{"compound": "ZnIn₂Se₂S₂", "space_group": "C2, monoclinic", "method": "DFT-HSE06", "calculated minimum direct band gap [eV]": 2.14, "calculated band gap with SOC [eV]": 2.10}
{"compound": "YNi₆Ga₆", "space_group": "Immm, orthorhombic", "method": "DFT-r2SCAN", "elastic stiffness C11 [GPa]": 241, "elastic stiffness C12 [GPa]": 95.0, "elastic stiffness C13 [GPa]": 89.9, "elastic stiffness C22 [GPa]": 311, "elastic stiffness C23 [GPa]": 90.7, "elastic stiffness C33 [GPa]": 253}
{"compound": "Cr3S4", "space_group": "Fd-3m", "method": "DFT-r2SCAN", "atomic volume [A^3/atom]": 18.2, "experiment": "Cr3S4 (C2/m): volume 15.71 Å³/atom (diffraction)"}
{"compound": "Ca₂Ni₄GaSi₃", "space_group": "P4̄m2, tetragonal", "method": "DFT-r2SCAN", "atomic volume [A^3/atom]": 15.3}
{"compound": "C₁₄H₁₄CoO₇", "space_group": "C2/c, monoclinic", "method": "r2SCAN+rVV10", "formation energy [eV atom⁻¹]": -0.49}
{"compound": "Cu₂AuAlSe₄", "space_group": "I4̄2m, tetragonal", "method": "DFT-r2SCAN", "interband ε2 averaged over 800–2500 nm": 14}
{"compound": "Sr₃Fe₂TiO₉", "space_group": "P3̄m1, trigonal", "method": "r2SCAN+U", "percentage of solar radiation absorbed by an opaque slab [%]": 72, "VLT (10 nm film) [%]": 75, "spectral width of the hyperbolic regime [eV]": 0.00, "interband ε2 averaged over 800–2500 nm": 8.6}
{"compound": "cinnabar-type HgSe", "method": "r2SCAN+rVV10", "modulus of rigidity (G) [GPa]": 14.1, "elastic modulus [GPa]": 35.8, "Poisson's ratio": 0.27, "ρ [g/cm^3]": 8.89, "B [GPa]": 25.1, "universal anisotropy": 2.3, "experiment": "HgSe (F-43m): shear modulus 14.8 GPa (isotropic average of measured elastic constants), Poisson's ratio 0.361 (isotropic average of measured elastic constants), density 8.245 g/cm³ (298 K); HgSe (zinc blende, F-43m): bulk modulus 51.6 GPa (high-pressure elastic constant measurement)"}